Calculated properties

| Crystal | Space group | System | Functional | Remark | Result | experiment |
|---|---|---|---|---|---|---|
| Co$_5$Ag$_3$ intermetallic | Pmm2, orthorhombic | - | EAM (force field) | - | volume 14 Å³/atom | - |
| Mn$_3$MoO$_6$ (manganese molybdenum oxide) | R-3, rhombohedral | - | TASK | - | mean electron mass 0.97 m_e | - |
| orthorhombic SiSe$_2$ | Ibam, orthorhombic | +1.5% biaxial strain in the (001) plane | LDA | - | lowest optical phonon at the zone centre (negative if imaginary) 43.31 cm⁻¹ | - |
| LaPdInGa$_2$ intermetallic | Imm2, orthorhombic | +1.5% biaxial strain in the (100) plane | PBEsol | - | density of states within about 0.2 eV of the Fermi level 0.506 states/eV per atom; energy relative to the unstrained cell 4.074 meV/atom; mean in-plane stress, positive in tension 2.010 GPa | - |
| C$_6$Br$_4$O$_6$Ru$_2$ | C2/m, monoclinic | +2.4% shear strain between [100] and [010] | GAM | doubtful | hole mass (harmonic mean over directions) 5.831 m_e | - |
| ScBiSe$_3$ (scandium bismuth selenide) | P2$_1$/m, monoclinic | - | PBEsol | - | bulk modulus 28 GPa | - |
| C$_3$ClN | P2$_1$/m, monoclinic | at 3 GPa | HSE06+D3 | - | theoretical band gap 4.6 eV | - |
| C$_2$As$_2$F$_{12}$N$_2$Te$_4$ | P2$_1$/c, monoclinic | at 3 GPa | r²SCAN+D3(BJ) | doubtful | hole mass (harmonic mean over directions) 2.248 m_e | - |
| ZrSi$_4$C$_5$ | P3m1, trigonal | - | HLE17 | - | hole mass (harmonic mean over directions) 0.574 m_e | - |
| FrRb$_2$NbTe$_4$ (francium rubidium niobium telluride) | I-42m, tetragonal | - | PET-MAD-S 1.6 (machine-learned potential) | - | energy of formation -1.0 eV/atom | - |
| Zr$_2$TiSi$_2$ (zirconium titanium silicide) | P4/mbm, tetragonal | - | r²SCAN | - | lattice constant a 6.868 Å; lattice constant c 3.752 Å; density 5.377 g/cm³; mean distance to the nearest neighbour 2.599 Å | - |
| LaPd$_6$Bi intermetallic | P4/mmm, tetragonal | - | MACE-MPA-0 (machine-learned potential) | without LO-TO splitting | top optical phonon 141 cm-1 | - |
| PuGa | P4/mmm | - | v2-sregTM | not the ground state | net moment 2.7 μB/atom | - |
| Ni8Al2P | Immm | +1.2% uniaxial strain along [100] | MACE-MPA-0 (machine-learned potential) | - | energy relative to the unstrained cell 1.248 meV/atom; uniaxial stress, positive in tension 2.871 GPa | - |
| PtNi6Au | P4/mmm | -2.25% biaxial strain in the (001) plane | MS1 | - | density of states within about 0.2 eV of the Fermi level 1.087 states/eV per atom; spin polarisation near the Fermi level -68.82 %; largest spin moment on one atom 0.831 μB | - |
| RbYO$_2$ (rubidium yttrium oxide) | R-3m, rhombohedral | - | PBEsol | - | static permittivity 15 | - |
| TiSi$_4$C$_5$ | R3m, rhombohedral | - | LAK | - | hole mass (harmonic mean over directions) 0.828 m_e | - |
| SnGeSeTe | R3m | -1% biaxial strain in the (10-10) plane | mBEEF | - | energy relative to the unstrained cell 1.493 meV/atom; mean in-plane stress, positive in tension -0.892 GPa | - |
| Nb$_3$VCr$_2$Co$_2$ intermetallic | Pmm2, orthorhombic | - | r²SCAN | - | density of states within about 0.4 eV of the Fermi level 0.881 states/eV per atom; energy relative to the I4mm order -16.59 meV/atom | - |
| CoNi$_2$Ag$_3$Al$_6$ intermetallic | Pm, monoclinic | - | PBEsol | - | density of states within about 0.4 eV of the Fermi level 0.323 states/eV per atom; spin polarisation near the Fermi level -4.04 %; largest spin moment on one atom 0.305 μB | - |
| Pb$_2$Hf$_7$O$_{16}$ (lead hafnium oxide) | R-3, rhombohedral | - | DD-r²SCANH | - | theoretical band gap 5.1 eV | - |
| La$_2$Pd$_2$In intermetallic | P4/mbm, tetragonal | - | CHGNet 0.3.0 (machine-learned potential) | - | volume 25 Å³/atom | - |
| KMnSb (potassium manganese antimonide) | P4/nmm, tetragonal | - | SCAN | - | net moment 0.0 μB/atom | - |
| Zn3SeTe2 | Cc | - | Stillinger-Weber (force field) | - | bulk modulus 69 GPa | - |
| Au$_8$In$_2$Bi intermetallic | P-1, triclinic | +1.6% biaxial strain in the (100) plane, other dimensions held | r²SCAN | - | theoretical band gap 0.0 eV | - |
| BaSr$_2$MgTe$_4$ (barium strontium magnesium telluride) | Cmmm, orthorhombic | P2/m order with 62% unlike pairs | HSE06 | - | theoretical band gap 2.3 eV | - |
| ordered Sn$_{0.5}$Ge$_{1.5}$C$_3$ | I-4m2, tetragonal | - | PET-OMAD-S (machine-learned potential) | - | bulk modulus 176 GPa | - |
| CoAgCu$_3$ intermetallic | R3m, rhombohedral | -3% biaxial strain in the (0001) plane, other dimensions held | r²SCAN | - | density of states within about 0.2 eV of the Fermi level 0.400 states/eV per atom; spin polarisation near the Fermi level -34.84 %; largest spin moment on one atom 1.909 μB; energy relative to the unstrained cell 31.30 meV/atom; mean in-plane stress, positive in tension -14.04 GPa | - |
| La$_4$PtSeS$_2$ | Imma, orthorhombic | Imma order with 62% unlike pairs | PBEsol | - | longitudinal speed of sound in a polycrystal 4.185 km/s; transverse speed of sound in a polycrystal 2.174 km/s; elastic Debye temperature 244.8 K | - |
| Fe2NiPt | P4/mmm | - | r²SCAN | - | longitudinal speed of sound in a polycrystal 5.069 km/s; transverse speed of sound in a polycrystal 2.616 km/s; elastic Debye temperature 373.8 K | - |
| Li$_3$PO$_4$ | I-42m, tetragonal | - | SevenNet-0 (machine-learned potential) | - | volume 10 Å³/atom | Li3PO4 (Pnma): volume 9.93 Å³/atom (diffraction) |
| Sc$_3$N (scandium nitride) | R-3c, rhombohedral | - | r²SCAN | doubtful: the average over energy may be far from the value at the Fermi level itself, and can even change the other way | density of states within about 0.2 eV of the Fermi level 1.168 states/eV per atom | - |